{"formula": "Pr2Pt2In", "sg": "P4/mbm", "case": "(201) surface", "xc": "r²SCAN", "work function φ [eV]": 3.35}
{"formula": "Cd5TeS4", "sg": "I-4", "xc": "HSE06+D3", "calculated electronic band gap [eV]": 1.97, "observed": "CdS0.8Te0.2 (alloy, wurtzite, P63mc): optical gap = 2.0 eV (film, direct allowed transition, optical transmission)"}
{"formula": "PbSnTe2", "sg": "R-3m", "xc": "Boltzmann equation in r²SCAN+rVV10", "off-diagonal fraction κOD/κL at 300 K (BTE, r2SCAN) [%]": 21.06, "max-to-min anisotropy ratio of the phonon thermal conductivity at 300 K from r²SCAN BTE calculations": 1.03, "lattice thermal conductivity along the least conductive direction at 300 K (BTE, r2SCAN) [W/(m·K)]": 1.11, "mean relative spectral width of the phonon modes at 300 K from Boltzmann transport theory at the r²SCAN level [%]": 6.49, "direction-averaged lattice contribution to the thermal conductivity at 300 K from Boltzmann transport theory at the r2SCAN level [W/(m·K)]": 1.14, "observed": "Pb0.5Sn0.5Te (alloy, Fm-3m): thermal conductivity = 0.77 W/(m K) (295 K, less the electrons' part)"}
{"formula": "La3RhSn", "sg": "Pnma", "xc": "r²SCAN", "bulk modulus K [GPa]": 48}